MnCoB4 (space group Pmm2), (110) slab, d_slab = 7.1 Å | LDA (remark: doubtful: it includes the strain energy of another functional's geometry) | specific surface energy: 3.00 J m-2
Ga5Al3N3Sb3As2 (space group P3m1) | SevenNet-0 (machine-learned potential) | maximum zone-centre vibrational frequency of the computational cell: 578.8 1/cm
4H-SiC (space group P6_3mc), (10-10) slab, H-passivated thin film, t = 5.4 Å | PBE | excess energy per unit surface area vs. the bulk and free H2 molecules: -0.079 J m-2
TaN (space group P-62m), (10-10) surface, 10.5 Å film | PBE | WF: 3.35 eV; vs experiment: TaN (phase not stated): work function 4.3 eV (film, approximate, gate metal)
BaSrPt2Sb6 (space group C2), neutral Sb vacancy (site 2 of 3), 30-atom cell, from the pure elements | PET-OMAD-S (machine-learned potential) | E_f: 0.74 eV
FeMoGe2 (space group P2_1) | PBE | cell parameter a: 4.891 Å | unit cell dimension b: 4.846 Å | lattice constant c: 4.906 Å | theoretical density: 8.485 g/cm^3 | average nearest-neighbor distance ⟨dNN⟩: 2.458 Å | β angle of the conventional unit cell: 90.33 deg
BaTiO3 (space group Pm), Ba_i^{×}, 30-site supercell, all Δμ = 0 relative to the elemental phases | LDA (remark: doubtful: it includes the strain energy of another functional's geometry) | E_f: 5.54 eV
GaAlSb2 (space group Cm), (010) slab, d_slab = 6.6 Å | HSE06@PBE | valence band maximum below the vacuum level: 5.04 eV
Ga5P2As3 (space group R3m) | PBE | volume: 22.6 Å³/atom
Ba2S3 (space group I41md), (110) surface, 8.3 Å film | HSE06 | theoretical minimum direct band gap: 3.168 eV
CoCuAl2 (space group P4/mmm) | PBEsol | cell parameter a: 2.855 Å | lattice constant c: 5.956 Å | theoretical density: 6.034 g/cm^3 | average nearest-neighbor distance ⟨dNN⟩: 2.482 Å | minimum interatomic distance: 2.455 Å
CoPtSi4 (space group R-3m), Pt_i^{×}, calculated in a cell of 24 atoms | PBEsol | mean density of states in a window of roughly ±0.4 eV centred on EF: 0.224 states/eV per atom
W2MoS6, ultrathin sheet | LDA | valence band maximum below the vacuum level: 5.95 eV
MoTiS3Te (space group P3m1), Sb_S (site 1 of 3), with 16.7% antimony | PBEsol | total spin magnetic moment of the cell: 0.196 μ_B | maximum atom-resolved spin moment: 0.167 μ_B
B1 HfC, (001) slab, d_slab = 11.5 Å | LDA (remark: doubtful: it includes the strain energy of another functional's geometry) | specific surface energy: 2.13 J m-2; vs experiment: HfC (phase not stated): mean surface energy 2.13 J/m² (1723 K, multiphase equilibrium)
RbLaS2 (space group R-3m) | BLYP | theoretical largest gap near EF: 2.705 eV | theoretical E_LUMO − E_HOMO: 2.705 eV; vs experiment: RbLaS2 (R-3m): band gap 3.84 eV (doped, band edge in photoluminescence excitation)